Calculated properties

DFT-LDA predicts that rhombohedral Ag2BiPO6 (No. 146) (uniaxially strained by +2.4% along [0001]) has an avg. transverse strain εT of -0.760 %.
GGA-PBEsol gives rutile titanium dioxide (No. 136) (uniaxially strained by +1% along [001]) (remark: without LO-TO splitting) a highest optical phonon frequency at Γ of 793 1/cm. When unstrained TiO2 (rutile, P42/mnm) is measured, the highest zone-centre phonon is 24.78 THz (B2g mode, Raman scattering).
AM05 gives MgAl2S4 (Fd-3m) (+1% biaxial strain in the (001) plane) a theoretical direct band gap of 2.416 eV. Experiment gives unstrained MgAl2S4 (Pnma) a band gap of 4.14 eV (single crystal, 300 K, optical energy gap).
SevenNet-0 (machine-learned potential) gives monoclinic Cd3In2GeO8 (No. 8) (remark: without LO-TO splitting) a highest optical phonon frequency at Γ of 685 1/cm.
DFT-LDA predicts that hexagonal GeSiO4 (No. 187) has a cell parameter a of 5.394 Å, a unit-cell parameter c of 8.804 Å, a mass density of 2.466 g/cc and a mean nearest-neighbour distance of 1.624 Å.
MACE-MPA-0 (machine-learned potential) predicts that Ag3Al (Fm-3m) has a mean atomic volume of 17.1 Å³ per atom.
AM05 gives trigonal InGa3P3As (No. 156) a mean atomic volume of 22.4 Å³ per atom.
PBE+U gives sigma-nickel pyrophosphate (remark: not the ground state) a net magnetic moment μ of 0.36 Bohr magnetons per atom.
rSCAN predicts that hexagonal V3Te4 (No. 176) has a density of states within about 0.4 eV of the Fermi energy of 0.602 states/eV per atom.
r²SCAN+rVV10 predicts that LaTeCl (P63mc) has a mean atomic volume of 33.5 Å³ per atom.
GGA-PBEsol gives rhombohedral Ge3Si (No. 160) (-2.25% biaxial strain parallel to (0001), zero out-of-plane strain) a mean nearest-neighbour distance of 2.380 Å, a distance from silicon to the closest atom in its first coordination shell of 2.374 Å and a distance from silicon to the furthest atom in its first coordination sphere of 2.378 Å.
GGA-PBEsol predicts that trigonal Cd3BeSe3Te (No. 156) has a bulk modulus K of 53 GPa.
MACE-MPA-0 (machine-learned potential) predicts that spinel LiTi2O4 ((001)-plane biaxial strain: +0.75%) has a mean atomic volume of 10.8 Å³ per atom. Measurements on unstrained LiTi2O4 (Fd-3m) find a volume of 10.55 Å³/atom (diffraction).
PET-OMAD-S (machine-learned potential) predicts that Ba2Pd7Hg3O14 (C2/m) has a mean atomic volume of 13.8 Å³ per atom. Experiment gives it a volume of 13.79 Å³/atom (diffraction).
PBE+D3(BJ) gives hexagonal WMoO4 (No. 187) (uniaxially strained by -0.5% along [1-100]) a mean atomic volume of 11.4 Å³ per atom.
PBE0 gives delafossite copper indium oxide (No. 166) ((0001)-plane biaxial strain: +1.5%) a theoretical VBM–CBM gap of 2.21 eV.